{"compound": "Al2Ga2TcRe3Si4", "space_group": "No. 99", "method": "r2SCAN", "bulk modulus B [GPa]": 218}
{"compound": "Ba2Pt intermetallic", "space_group": "No. 136", "method": "r2SCAN", "bulk modulus B [GPa]": 26}
{"compound": "TaWC (tantalum tungsten carbide)", "space_group": "No. 129", "method": "r2SCAN", "bulk modulus B [GPa]": 308}
{"compound": "Li6MgTe4 (lithium magnesium telluride)", "space_group": "No. 137", "method": "r2SCAN+rVV10", "bulk modulus B [GPa]": 28}
{"compound": "Cu2Sr8Li2NaSi4Cl5", "space_group": "No. 166", "method": "r2SCAN+rVV10", "bulk modulus B [GPa]": 35}
{"compound": "delta-strontium metasilicate", "method": "r2SCAN", "bulk modulus B [GPa]": 88, "measured": "SrSiO3 (Pm-3m): bulk modulus = 211 GPa (diamond-anvil cell P-V data)"}
{"compound": "Ni3Ga2Al", "space_group": "P212121", "method": "r2SCAN", "bulk modulus B [GPa]": 168}
{"compound": "HgIn2O4 (mercury indium oxide)", "space_group": "No. 227", "method": "r2SCAN+rVV10", "bulk modulus B [GPa]": 147}